Formula; Symmetry; System; Functional; Result; experimental value
Mo-Al compound MoAl₅; P6₃22, #182; -; PBEsol; "unit-cell parameter a 4.880 Å; length of lattice vector c 8.818 Å"; a = 4.912, c = 8.86 Å (diffraction)
SbTe5; P2/m; Sn substituting for Sb, 1 in 4; r2SCAN; "unit-cell parameter a 5.757 Å; unit-cell parameter b 4.273 Å; length of lattice vector c 8.168 Å; average distance from the impurity site to the 6 nearest atoms 3.106 Å; per-atom volume change ΔV/V_0 -0.308 %"; -
ScAcTeO₆; P312, #149; -; HSE06; "unit-cell parameter a 5.361 Å; length of lattice vector c 5.304 Å; crystal density 6.233 g cm⁻³; average nearest-neighbor distance 2.011 Å; shortest interatomic distance d_min 1.922 Å"; -
H₂NiC₂N₄; Pnnm, #58; Bi_Ni, 1 out of 4; r2SCAN; "unit-cell parameter a 6.868 Å; unit-cell parameter b 8.670 Å; length of lattice vector c 3.352 Å; average distance from the impurity site to the 6 nearest atoms 2.448 Å; per-atom volume change ΔV/V_0 10.04 %"; -
Mg-Zn-Al compound Mg₇Zn₂Al₂; C2/m, #12; -; r2SCAN; "unit-cell parameter a 7.357 Å; unit-cell parameter b 8.224 Å; length of lattice vector c 7.424 Å; crystal density 2.742 g cm⁻³; average nearest-neighbor distance 2.778 Å; interaxial angle β in the conventional cell 106.9 deg"; -
ordered In₀.₈₇₅Ga₀.₁₂₅As₀.₁₂₅Sb₀.₈₇₅; Cm, #8; Te_Sb (site 1 of 7), 1 out of 21; r2SCAN; "unit-cell parameter a 7.934 Å; unit-cell parameter b 4.573 Å; length of lattice vector c 29.95 Å; average distance from the impurity site to the 4 nearest atoms 2.933 Å; per-atom volume change ΔV/V_0 0.694 %"; -
Sc-Ru-Co compound Sc₂RuCo; P4/mmm, #123; Ni_Co, 1 out of 8; r2SCAN; "unit-cell parameter a 3.161 Å; length of lattice vector c 6.266 Å; average distance from the impurity site to the 8 nearest atoms 2.740 Å; per-atom volume change ΔV/V_0 0.271 %"; -
ordered Na₀.₅Li₀.₅NbSe₂; P-3m1, #164; -; r2SCAN; "unit-cell parameter a 3.543 Å; length of lattice vector c 14.17 Å"; -
SrAs₂S₄; P1, #1; -; r2SCAN; "unit-cell parameter a 5.659 Å; unit-cell parameter b 5.951 Å; length of lattice vector c 5.954 Å; crystal density 3.286 g cm⁻³; average nearest-neighbor distance 2.325 Å; mean S NN distance 2.245 Å"; -
Y-Pd-Sn compound Y₃Pd₂Sn₃; P31m, #157; -; r2SCAN; "unit-cell parameter a 7.635 Å; length of lattice vector c 3.727 Å"; -
H2Pb3O3I2; P-1; -; r2SCAN; "unit-cell parameter a 6.028 Å; unit-cell parameter b 7.447 Å; length of lattice vector c 12.37 Å"; -
Sc-Zr-Ag compound Sc₂Zr₂Ag; I4/mmm, #139; -; r2SCAN; "unit-cell parameter a 3.216 Å; length of lattice vector c 21.37 Å"; -